PET-MAD-S 1.6 (machine-learned potential) gives BaCaSi4 (C2221) a formation energy of -0.4 eV/atom.
SevenNet-l3i5 (machine-learned potential) gives Ga2AlInO6 (R3) a shear modulus (Hill average) of 84.52 GPa, a Young's modulus (Hill average) of 220.3 GPa, a highest zone-centre vibration of the computed cell of 656.3 cm⁻¹ and an energy of mixing from GaAlO3 and GaInO3 in the R32 structure of 7.968 meV/atom.
DFT-PBE gives the neutral V(Ta) defect (site 2 of 2) in HfTa4C5 (Immm) (30-atom supercell) a mean outward shift of the defect site's first shell of neighbours of 0.073 Å and a largest shift of a host atom of 0.091 Å.
MACE-MPA-0 (machine-learned potential) gives Sc2GeSiO7 (Cm) a volume of 12 Å³/atom.
DFT-PBEsol gives the neutral V(Ge) defect in beta-Ge3N4 (28-atom supercell) (remark: doubtful) a largest spin moment on one atom of 0.359 μB.
vdW-DF-cx predicts that the Bi(Sn) defect in ordered Sn0.5Si0.5O2 (P2_1) (1-in-4 replacement) has a net spin moment of the cell of 1 μB and a largest spin moment on one atom of 0.221 μB.
PET-OMat-S (machine-learned potential) gives a (110) slab of half-Heusler HfNiSi (film thickness 6.1 Å) a surface energy of 2.2 J/m2.
DFT (LDA) predicts that the neutral Mn(V) defect in MnVO4 (Cmmm) (24-atom supercell) has a density of states within about 0.4 eV of the Fermi level of 0.481 states/eV per atom, a spin polarisation near the Fermi level of -20.83 %, a net spin moment of the cell of 14.36 μB and a largest spin moment on one atom of 2.466 μB.
DFT-PBE predicts that YMn6Sn4Ge2 (P6/mmm) has a density of states within about 0.4 eV of the Fermi level of 0.572 states/eV per atom, a spin polarisation near the Fermi level of -13.10 % and a largest spin moment on one atom of 2.224 μB. In the lab, YMn6Sn4Ge2 (P6/mmm) shows an ordered moment of 2.19 μB (hexagonal, Ge on 2c, single crystal, for Mn, 1.5 K, single-crystal neutron diffraction).
DFT-PBE predicts that the neutral V(Al) defect (site 2 of 2) in YScIn2Al2N6 (P3m1) (36-atom supercell) (remark: doubtful: the moment doesn't fit the electron count, so bands are partly filled on this k-mesh) has a net spin moment of the cell of 2.355 μB and a largest spin moment on one atom of 0.295 μB.
DFT-PBE predicts that a (11-20) slab of ordered InP0.6As0.2Sb0.2 (R3m) (film thickness 4.3 Å) has an ionization energy of 5.2 eV.
HSE06@PBE gives a (110) slab of fluorite SrF2 (Fm-3m) (film thickness 10.0 Å) a theoretical band gap of 7.5 eV.
DFT-r2SCAN gives a sheet of PbSb2Te4 (R-3m) (2 layers) a theoretical smallest direct gap of 0.532 eV.
DFT-PBEsol predicts that the neutral F(i) defect in alpha-cristobalite GeO2 (P4_12_12) (24-atom supercell) has a net spin moment of the cell of 1 μB and a largest spin moment on one atom of 0.503 μB.
DFT-PBE gives a neutral Ta vacancy in TaTi3Si2Ge2 (Pmmm) (32-atom cell) a density of states within about 0.4 eV of the Fermi level of 0.651 states/eV per atom.
DFT-PBE predicts that CoNi2S4 (I41/amd) has a density of states within about 0.4 eV of the Fermi level of 0.561 states/eV per atom.
DFT-r2SCAN predicts that the Si(Tl) defect in TlBS3 (P2_1/c) (12.5% Si-doped) has a lattice constant a of 6.774 Å, a lattice constant b of 12.48 Å, a lattice constant c of 5.850 Å, a mean distance from the doped site to its 12 nearest neighbours of 3.142 Å and a change in volume per atom of 0.450 %.
DFT-PBE gives Ti substituting for Ta in TaTe4 (C2/c) (1 in 6) a theoretical gap between filled and empty levels of 0.000 eV.
DFT-PBE predicts that CdHgMg2Se4 (Pmm2) has a theoretical band gap of 0.9 eV.
DFT (LDA) predicts that a (10-10) slab of YTaC2 (R-3m) (film thickness 4.7 Å) has a mean distance to the nearest neighbour of 2.109 Å, a distance between the film's outermost nuclei of 3.718 Å and a shortest distance between two atoms of 1.952 Å.
optB88-vdW predicts that Sc4AlInN6 (Pmmn) (remark: doubtful: it includes the strain energy of another functional's geometry) has a formation energy of -1.6 eV/atom.
MACE-MPA-0 (machine-learned potential) gives a neutral As-on-Ta antisite in TaNbAsP (Imm2) (36-atom cell, from the pure elements) a formation energy of 3.0 eV.
DFT-PBEsol gives a (100) slab of LaCuCoGe2 (I-4m2) (film thickness 4.1 Å) a mean distance to the nearest neighbour of 2.380 Å, a distance between the film's outermost nuclei of 2.988 Å and a shortest distance between two atoms of 2.338 Å.
HSE06@PBE predicts that a (010) slab of orthorhombic BaCl2 (Pnma) (film thickness 4.7 Å) has a theoretical smallest direct gap of 7.143 eV.
DFT-PBEsol gives Ge substituting for P in BaAl2P2 (P63/mmc) (25% Ge) a density of states within about 0.4 eV of the Fermi level of 0.299 states/eV per atom.
DFT-r2SCAN predicts that the (001) surface of rock-salt PbSe (Fm-3m) (9.3 Å film) has a mean distance to the nearest neighbour of 2.988 Å, a distance between the film's outermost nuclei of 6.037 Å and a shortest distance between two atoms of 2.957 Å.
vdW-DF gives a (111) film of Ir (about 11 Å thick, with Rh for the outermost Ir) a density of states within about 0.2 eV of the Fermi level of 1.381 states/eV per atom.
PBE+D4 gives a (10-10) slab of KTlCl2 (P-3m1) (film thickness 11.2 Å) an ionization energy of 6.0 eV.
PET-OMat-S+D3(BJ) (machine-learned potential) gives Y2ScAlN4 (I4/mmm) a bulk modulus of 175 GPa.
DFT-PBEsol gives a (11-20) slab of InGaBP3 (P3m1) (film thickness 3.7 Å) an electron affinity of 3.9 eV.
HSE03 gives the (001) surface of wolframite-type ScTaO4 (P2/c) (7.6 Å film) a theoretical band gap of 4.2 eV.
PET-OMat-S (machine-learned potential) predicts that Hf2TiCN2 (I4/mmm) has a volume of 11 Å³/atom.